formula & symmetry & system & observed & method & remark & result \\
\hline
(10$\bar{1}$0)-oriented wurtzite ZnSe surface & P6$_{3}$mc & 13.8-Å-thick slab & bulk ZnSe (wurtzite, P63mc): band gap = 2.79 eV (300 K, direct, light polarized normal to c, photoconductivity) & DFT-PBEsol & - & calculated lowest direct bandgap 1.595 eV \\
Pb2ZrTiO6 & Pm & neutral O vacancy (next to 2 Ti), 30-atom cell, from the pure elements & - & DFT-PBEsol & - & formation enthalpy 4.66 eV \\
Al6SbP2As3 & P31m & (10-10) surface, 12.0 Å film & - & DFT-PBEsol & - & calculated electronic band gap 1.49 eV \\
Sb$_{2}$SeTe$_{2}$ & R3m & ultrathin sheet, 1 ML & - & r2SCAN+D3(BJ) & - & average nearest-neighbor distance ⟨d$_{NN}$⟩ 2.947 angstrom; thickness between the outermost atoms 7.255 angstrom; cell length a 4.177 angstrom \\
FeB & - & (010) surface slab, thickness t ≈ 7 Å & - & DFT-PBE & - & vacuum work function 4.80 eV \\
α-quartz GeO2 & P3221 & (0001) surface, 5.7 Å film & - & PBE+D3(BJ) & doubtful: it includes the strain energy of another functional's geometry & γ$_{surf}$ 1.76 J m⁻² \\
InAl$_{5}$Y$_{2}$ & I4/mmm & - & - & optB88-vdW & doubtful: it includes the strain energy of another functional's geometry & formation energy referenced to the Pm$\bar{3}$m phases of YAl$_{3}$ and YIn$_{3}$ 32.85 meV atom⁻¹ \\
HfSiO4 & F-43m & (110) surface, 11.7 Å film & - & DFT (LDA) & doubtful: it includes the strain energy of another functional's geometry & γ$_{surf}$ 1.66 J m⁻² \\
Bi$_{2}$Sb$_{2}$SeTe$_{5}$ & - & neutral Bi monovacancy (next to 2 Se and 4 Te) in a sheet, 20-atom cell, μ$_{i}$ = μ$_{i}$(pure element) & - & DFT-PBEsol & - & formation enthalpy 2.40 eV \\
rhombohedral GeTe & - & - & a = 4.16, c = 10.677 Å (powder XRD) & DFT-PBE & - & cell length a 4.227 angstrom; c-axis lattice parameter 10.91 angstrom \\
(010)-oriented PtCoSi$_{2}$ surface & Pmc2$_{1}$ & 5.9-Å-thick slab & - & DFT-PBEsol & - & vacuum work function 4.80 eV \\
α-Sn & Fd$\bar{3}$m & - & - & DFT-PBEsol & doubtful & near-Fermi-level density of states (DOS, window half-width ≈ 0.2 eV) 0.072 states/eV per atom \\
CdZn$_{3}$Cl$_{6}$Br$_{2}$ & P3m1 & - & - & PBE+D3 & doubtful: it includes the strain energy of another functional's geometry & ΔE$_{f}$ -1.09 eV/atom \\
fcc Ti & - & neutral N at an interstitial site, supercell of 27 atoms & - & DFT-r2SCAN & - & near-Fermi-level density of states (DOS, window half-width ≈ 0.4 eV) 1.421 states/eV per atom \\
(110)-oriented NaS$_{2}$ surface & I$\bar{4}$2d & 10.3-Å-thick slab & - & PBE+D3 & doubtful: it includes the strain energy of another functional's geometry & γ$_{surf}$ 0.43 J m⁻² \\
PdPtS2 & I4122 & - & - & r2SCAN+rVV10 & - & volume per atom 18.6 A^3/atom \\
Zn$_{4}$TeSe$_{2}$S & P$\bar{4}$2m & neutral Zn interstitial, supercell of 32 atoms & - & DFT-PBEsol & - & calculated largest E$_{g}$ near the Fermi energy 0.858 eV; calculated occupied-unoccupied gap 0.000 eV \\
Ti$_{2}$SrBaO$_{6}$ & Cm & K incorporated on the Ba sublattice, 1 out of 4 & - & PET-OMat-S+D3(BJ) (machine-learned potential) & - & energy of substitution 3.55 eV \\
MoB$_{2}$ & P6$_{3}$/mmc & - & - & DFT-PBE & - & near-Fermi-level density of states (DOS, window half-width ≈ 0.4 eV) 0.295 states/eV per atom \\
1T-TiSe$_{2}$ & P$\bar{3}$m1 & ultrathin sheet, 3 layers thick & - & PBE+D3(BJ) & - & near-Fermi-level density of states (DOS, window half-width ≈ 0.2 eV) 0.289 states/eV per atom \\
Mo$_{2}$SeTe$_{3}$ & P3m1 & neutral Se monovacancy, 24-atom cell, μ$_{i}$ = μ$_{i}$(pure element) & - & DFT (LDA) & doubtful: it includes the strain energy of another functional's geometry & formation enthalpy 3.69 eV \\
(11$\bar{2}$0)-oriented ZnAgLaAs$_{2}$ surface & P3m1 & 6.4-Å-thick slab & - & DFT-PBEsol & - & γ$_{surf}$ 0.83 J m⁻² \\
ZrS$_{2}$ & P$\bar{3}$m1 & ultrathin sheet, 5 layers thick & - & PBE+D3(BJ) & - & average nearest-neighbor distance ⟨d$_{NN}$⟩ 2.558 angstrom; thickness between the outermost atoms 25.81 angstrom; average spacing between adjacent layers 5.722 angstrom \\
(110)-oriented AlMn surface & P4/mmm & 11.6-Å-thick slab & - & DFT-PBEsol & - & average nearest-neighbor distance ⟨d$_{NN}$⟩ 2.565 angstrom; extent of the slab's atomic coordinates along the surface normal 9.836 angstrom; smallest interatomic separation 2.529 angstrom \\